crystal	space group	system	theory	remark	result	experiment
ordered Si₀.₅Ge₀.₅	F4̄3m	same cell size and shape as SiSn	r2SCAN	without LO-TO splitting	highest phonon wavenumber at q = 0 (without LO–TO splitting) 319 1/cm	Si0.5Ge0.5 (diamond-type random alloy, Fd-3m): highest zone-centre phonon 490 cm⁻¹ (film, 300 K, Raman scattering)
ordered InSb₀.₆₂₅As₀.₃₇₅	Pm	-	PBE	-	average of the 4 shortest interatomic distances from the Sb site 2.857 angstrom	-
GeBiSbS₄	R3m	-	LDA	-	calculated minimum direct band gap 0.358 eV	-
PtInTl	F-43m	-	PBEsol	-	bulk modulus K 86 GPa	-
NaLuTi₂O₆	Amm2	pressure: 5 GPa	WC	doubtful: the k-points may have missed a band edge, or a crossing of bands	CBM effective mass 1.13 m_e	-
MnRuNiGe	F4̄3m	-	PBEsol	-	calculated density 9.493 g cm⁻³; average nearest-neighbor distance ⟨d_NN⟩ 2.537 angstrom; a-axis lattice constant 5.858 angstrom; average of the 8 shortest interatomic distances from the Ru site 2.537 angstrom	-
TaZrV₂Si₄	Pmm2	-	TPSS	-	density of states within about 0.2 eV of the Fermi energy 0.665 states/eV per atom	-
NbGeO₄	Cmmm	-	r2SCAN	-	cell volume per atom 10.5 A^3/atom	-
2H-SnS₂	-	-	GW (G0W0 from LDA)	-	calculated minimum direct band gap 2.581 eV	smallest direct gap 2.88 eV (optical measurement)
ZrGeO₄	Pmn2₁	-	PBE	-	calculated VBM–CBM gap 1.77 eV	-
GeSi3O8	C2/m	+2.25% biaxial strain in the (010) plane, other dimensions held	rigid-ion Morse (force field)	-	strain-induced change in total energy 14.54 meV per atom; average in-plane stress (tensile positive) 11.04 GPa	-
CdI2-type FeI₂	-	under biaxial strain of +3% in the (0001) plane	r2SCAN	-	total magnetic moment per atom 0.00 Bohr magnetons per atom	-
Ga₄TeSeS₂	P3m1	-	LDA	-	ΔE_f -0.54 eV per atom	-
LiMnO₂	P2/c	-	PBE	-	largest atomic spin magnetic moment 3.444 μ_B	LiMnO2 (Pmmn): ordered moment 3.69 μB (for Mn, at 11 K, by neutron diffraction, on a powder)
Fe₂Co₃Pt₃	Fmmm	-	EAM (force field)	-	G_VRH 53.54 GPa; Young's modulus E in the Hill approximation 147.5 GPa	-
BaSrTa₂O₆	P4/mmm	+1.6% uniaxial strain parallel to [100]	PBE	-	cell volume per atom 13.7 A^3/atom	-
2H-MoTe₂	-	-	rev-vdW-DF2	-	ΔE (vs. P21/m phase) -13.94 meV per atom	-
ThBi₂	P4/nmm	pressure: 1 GPa	PET-OMat-S (machine-learned potential)	-	frequency of the lowest Γ-point optical mode (negative values denote imaginary frequencies) 38.95 1/cm	-
PdS₂	Pbca	under biaxial strain of +2% in the (001) plane	PBE+D3(BJ)	-	cell volume per atom 17.8 A^3/atom	unstrained PdS2 (Pbca): volume 18.99 Å³/atom (diffraction)
ZnCdGeO₃	P4mm	-	LDA	doubtful: it includes the strain energy of another functional's geometry	ΔE_f -0.97 eV per atom	-
TiV₂NbO₈	C2/m	under biaxial strain of -0.5% in the (010) plane	PBE	-	cell volume per atom 10.7 A^3/atom	-
Cd₂SiMoO₇	Cm	-3% uniaxial strain parallel to [010]	PBEsol	-	cell volume per atom 13.6 A^3/atom	-
Ag5Cl4Br	C2/m	+1.5% biaxial strain in the (001) plane	MACE-MPA-0 (machine-learned potential)	-	cell volume per atom 23.0 A^3/atom	-
rock-salt InN	Fm-3m	on the lattice of HfN	PBEsol	-	calculated VBM–CBM gap 0.77 eV	unstrained InN (wurtzite, P63mc): band gap 0.67 eV (300 K)